Simulation summary

When a film of hexagonal Ru(0001) on cubic CdTe(110) is calculated with r2SCAN+rVV10 (remark: this method failed a lab check: work of separation), the W_sep is 1.69 J/m^2.
We ran r2SCAN+rVV10 on CdBr2 on BiTeCl and found that its interlayer binding energy is 8.79 meV/Å², its interlayer spacing is 3.37 angstrom and its interface dipole is -0.0109 eV.
We ran r2SCAN+rVV10 on I4/mmm Ba2ZrS4(001) on Fd-3m Si(100), fit 3 and found that its shortest nearest-neighbour distance across the interface is 2.15 angstrom and its interface dipole is -1.78 eV.
When AlSb/In0.8125Al0.1875As on InAs0.625P0.375(001) is calculated with HSE06 + spin-orbit coupling, the conduction band offset Ec(second layer) − Ec(first layer) is -1.01 eV, the valence band offset Ev(first layer) − Ev(second layer) is 0.425 eV, the calculated band gap of the first layer is 1.30 eV and the calculated band gap of the second layer is 0.711 eV.
We ran r2SCAN+rVV10 on MoN-terminated MoN(11−20) covered by Bi(0001) and found that its W_sep is 1.18 J/m^2 and its interfacial separation is 2.44 angstrom.
When a film of rhombohedral TlErS2(0001) on chalcopyrite AgInTe2(001) is calculated with r2SCAN+rVV10, the W_sep is 0.337 J/m^2, the shortest nearest-neighbour distance across the interface is 3.09 angstrom and the interface dipole is -0.659 eV.
We ran dielectric-dependent PBE0 on the 4H-SiC–amorphous Sc0.9Ca0.1O1.45 interface (remark: a learned potential made the glass) and found that its calculated energy gap of the insulator is 6.07 eV.
We ran r2SCAN+rVV10 with HSE06 band edges on Pm-3m YPt3(111) on I-42d SiO2(101) (remark: this method failed a lab check: a barrier's change between two metals on one substrate) and found that its Schottky barrier to the conduction band is 3.12 eV and its Schottky barrier to the valence band is 4.70 eV.
We ran r2SCAN+rVV10 on Fm-3m Au(111) on I4/mmm Bi2O2Se(101), fit 2 (remark: this method failed a lab check: work of separation) and found that its W_sep is 0.685 J/m^2.
When a β-AlxIn1−xGaO3 (x = 0.75)/β-(AlxGa1−x)2O3 (x = 0.625) heterostructure, strained to β-Al0.75In0.25GaO3 (010) is calculated with a dielectric-dependent hybrid + spin-orbit coupling, the conduction band offset Ec(second layer) − Ec(first layer) is 0.753 eV, the calculated band gap of the first layer is 5.55 eV and the calculated band gap of the second layer is 6.40 eV.
We ran r2SCAN on CuGePSe (space group R3m) and found that its volume is 20.3 Å3/atom.
We ran r2SCAN+rVV10 on a film of orthorhombic Cu2SnTe3(010) on C15 MgCu2(110) and found that its W_sep is 1.58 J/m^2, its shortest nearest-neighbour distance across the interface is 2.39 angstrom and its work function difference (film minus the substrate) is 0.290 eV.
We ran r2SCAN+rVV10 on a film of monoclinic LaNbO4(22-1) on orthorhombic Rb2P3(111) and found that its W_sep is 0.583 J/m^2, its shortest nearest-neighbour distance across the interface is 2.65 angstrom and its interface dipole is 1.22 eV.
As measured, TlInS2 (R-3m) has a volume of 23.39 Å³/atom (diffraction). When TlInS2 (space group R-3m, rhombohedral) is calculated with r2SCAN, the volume is 24.2 Å3/atom.
When Ba2CaO3 (space group P-3m1, trigonal) is calculated with r2SCAN, the volumetric mass density is 5.39 g cm⁻³, the decomposition energy (negative if stable) is 89 meV per atom and the E_coh is 5.27 eV/atom.
When cubic BaF2(111) contacted by hexagonal Mg(0001) is calculated with r2SCAN+rVV10 with HSE06 band edges (remark: this method failed a lab check: a barrier's change between two metals on one substrate), the Schottky barrier to the conduction band is 1.85 eV and the Schottky barrier to the valence band is 6.99 eV.